{"compound": "tetragonal bismuth tetroxide", "space_group": "P4₂/mnm", "system": "uniaxial [001] strain of +3.6%", "method": "DFT (PBEsol)", "mean atomic volume [Å³/atom]": 15.5, "lab value": "unstrained BiO2 (P21/m): volume = 23.80 Å³/atom (298 K, diffraction)"}
{"compound": "L10 FeNi", "space_group": "P4/mmm", "system": "at 10 GPa", "method": "DFT (r2SCAN)", "mean atomic volume [Å³/atom]": 10.6, "lab value": "FeNi (P4/mmm) at ambient pressure: volume = 11.49 Å³/atom (diffraction)"}
{"compound": "Ta2Mo2Co11Ni", "space_group": "Amm2", "system": "-2.25% biaxial strain in the (001) plane", "method": "MACE-MPA-0 (machine-learned potential)", "mean atomic volume [Å³/atom]": 11.6}
{"compound": "monoclinic Al₅GaSb₆", "space_group": "Cm", "method": "DFT (r2SCAN)", "mean atomic volume [Å³/atom]": 29.4}
{"compound": "tetragonal silver copper sulfide", "space_group": "P4/nmm", "method": "SevenNet-0 (machine-learned potential)", "remark": "doubtful: it relaxed to a cell whose proportions differ from the given one's by over 8%", "mean atomic volume [Å³/atom]": 16.4, "lab value": "AgCuS (Pmc21): volume = 17.58 Å³/atom (13 K, diffraction)"}
{"compound": "HfCrN2", "space_group": "P4/mmm", "method": "DFT (r2SCAN)", "mean atomic volume [Å³/atom]": 10.6}
{"compound": "trigonal Cu₂CaSrSb₂", "space_group": "P3̄m1", "system": "uniaxial [0001] strain of +1%", "method": "DFT (PBE)", "mean atomic volume [Å³/atom]": 25.3}
{"compound": "orthorhombic Ti₂LuCsO₆", "space_group": "Amm2", "system": "under 1.5 GPa pressure", "method": "SevenNet-l3i5 (machine-learned potential)", "mean atomic volume [Å³/atom]": 12.9}